DFT results

ordered Ga₀.₇₅In₀.₂₅P₀.₇₅Sb₀.₂₅ [#25]
functional: GFN1-xTB (tight binding)
remark: without LO-TO splitting
highest zone-center phonon: 349 cm-1

Sr2SnTiO6 [I4/m]
functional: DFT-PBE
remark: without LO-TO splitting
highest zone-center phonon: 753 cm-1

1T-SnSe2 [P-3m1]
functional: PET-OMAD-S+D3(BJ) (machine-learned potential)
remark: without LO-TO splitting
highest zone-center phonon: 232 cm-1

Ba-Pb compound BaPb₃ [#221], with the lattice vectors of CaPb₃
functional: SevenNet-0 (machine-learned potential)
remark: without LO-TO splitting
highest zone-center phonon: 97 cm-1

ordered Hf₀.₅Zr₀.₅WRe [#44]
functional: SevenNet-0 (machine-learned potential)
remark: without LO-TO splitting
highest zone-center phonon: 174 cm-1

cadmium sulfide (CdS) [#156]
functional: DFT-r2SCAN
remark: without LO-TO splitting
highest zone-center phonon: 296 cm-1
expt.: CdS (F-43m): highest zone-centre phonon = 246 cm⁻¹ (film, 4.1 nm, 100 K, in situ resonant Raman)

C2 Ge1 Ti1 [#186]
functional: PET-MAD-S 1.6 (machine-learned potential)
remark: without LO-TO splitting
highest zone-center phonon: 723 cm-1

CdZnO2 [R3m]
functional: PET-MAD-S 1.6 (machine-learned potential)
remark: without LO-TO splitting
highest zone-center phonon: 551 cm-1

ordered K₀.₅Na₀.₅LiSe [#99], (001)-plane biaxial strain: +2%, cell clamped out of plane
functional: DFT-PBE
remark: without LO-TO splitting
highest zone-center phonon: 363 cm-1

ordered Sn₀.₅Ge₀.₅SSe [#6]
functional: PBE+D3(BJ)
remark: without LO-TO splitting
highest zone-center phonon: 328 cm-1

ordered CuIn₀.₅Al₀.₅O₂ [#164]
functional: DFT-PBEsol
remark: without LO-TO splitting
highest zone-center phonon: 748 cm-1

WMoS2Se2 [P3m1], +2.4% biaxial strain in the (0001) plane
functional: SevenNet-l3i5+D3(BJ) (machine-learned potential)
remark: without LO-TO splitting
highest zone-center phonon: 412 cm-1

GaAlNP [P3m1]
functional: DFT-PBEsol
remark: without LO-TO splitting
highest zone-center phonon: 685 cm-1

WMoSe4 [P-6m2], +2.4% biaxial strain in the (0001) plane
functional: PBE+D3(BJ)
remark: without LO-TO splitting
highest zone-center phonon: 341 cm-1

niobium arsenide (NbAs) [#109]
functional: DFT-PBE
remark: without LO-TO splitting
highest zone-center phonon: 261 cm-1
expt.: highest zone-centre phonon = 275 cm⁻¹ (body-centred tetragonal, non-centrosymmetric (C4v), single crystal, 300 K, Raman spectroscopy)

tungsten molybdenum silicide W₂MoSi₆ [#21], pressure: 10 GPa
functional: PET-OMat-S+D3(BJ) (machine-learned potential)
remark: without LO-TO splitting
highest zone-center phonon: 467 cm-1

scandium aluminum arsenide ScAlAs₂ [#156]
functional: PET-OMat-S (machine-learned potential)
remark: without LO-TO splitting
highest zone-center phonon: 318 cm-1

calcium aluminum tin oxide CaAl₂SnO₆ [#155]
functional: SevenNet-0 (machine-learned potential)
remark: without LO-TO splitting
highest zone-center phonon: 742 cm-1

indium tin telluride InSnTe₂ [#123], (001)-plane biaxial strain: +1%, cell clamped out of plane
functional: MACE-MPA-0 (machine-learned potential)
remark: without LO-TO splitting
highest zone-center phonon: 79 cm-1

strontium aluminum niobate (Sr₂AlNbO₆) [#123]
functional: SevenNet-0 (machine-learned potential)
remark: without LO-TO splitting
highest zone-center phonon: 726 cm-1

ordered Si₀.₅Ge₀.₅ [#156]
functional: DFT-PBEsol
remark: without LO-TO splitting
highest zone-center phonon: 478 cm-1
expt.: Si0.5Ge0.5 (diamond-type random alloy, Fd-3m): highest zone-centre phonon = 490 cm⁻¹ (film, 300 K, Raman scattering)

ordered Ge₀.₂₅Si₀.₇₅ [#160], (0001)-plane biaxial strain: +1%
functional: DFT-r2SCAN
remark: without LO-TO splitting
highest zone-center phonon: 489 cm-1
expt.: Ge0.25Si0.75 (diamond-type random alloy, Fd-3m): highest zone-centre phonon = 502 cm⁻¹ (film, 300 K, Raman scattering)

ordered Sc₀.₇₅Ga₀.₂₅N [#166], with the lattice vectors of Sc₃InN₄
functional: DFT-PBEsol
remark: without LO-TO splitting
highest zone-center phonon: 608 cm-1

silver copper sulfide (AgCuS) [#63], (010)-plane biaxial strain: -1.2%
functional: PET-OMAD-S+D3(BJ) (machine-learned potential)
remark: doubtful: it relaxed to a cell whose proportions differ from the given one's by over 8%; without LO-TO splitting
highest zone-center phonon: 324 cm-1

hafnium tantalum selenide HfTaSe₄, freestanding sheet
functional: DFT-r2SCAN
remark: without LO-TO splitting
highest zone-center phonon: 248 cm-1

iridium silicide Ir₂Si₃ [#164]
functional: SevenNet-l3i5 (machine-learned potential)
remark: without LO-TO splitting
highest zone-center phonon: 325 cm-1

S1 Se1 W1 [#164], -0.75% strain applied along the [112̄0] axis
functional: GFN1-xTB (tight binding)
remark: without LO-TO splitting
highest zone-center phonon: 427 cm-1
expt.: S1 Se1 W1 (Janus 2H-type monolayer, P3m1): highest zone-centre phonon = 423 cm⁻¹ (monolayer, 10 K, Raman)

cubic tungsten trioxide, +1.2% strain applied along the [111] axis
functional: MACE-MPA-0 (machine-learned potential)
remark: without LO-TO splitting
highest zone-center phonon: 583 cm-1

GeSi7 [Pmm2]
functional: DFT-PBEsol
remark: without LO-TO splitting
highest zone-center phonon: 501 cm-1

magnesium germanium nitride (MgGeN₂) [#156]
functional: DFT-PBE
remark: without LO-TO splitting
highest zone-center phonon: 791 cm-1

potassium silver selenide K₅AgSe₃ [#189]
functional: PET-MAD-S 1.6 (machine-learned potential)
remark: without LO-TO splitting
highest zone-center phonon: 172 cm-1

CuAu-ordered Ga₀.₅Al₀.₅N, -3% axial strain along [001] at fixed cross-section
functional: PET-OMat-S (machine-learned potential)
remark: without LO-TO splitting
highest zone-center phonon: 691 cm-1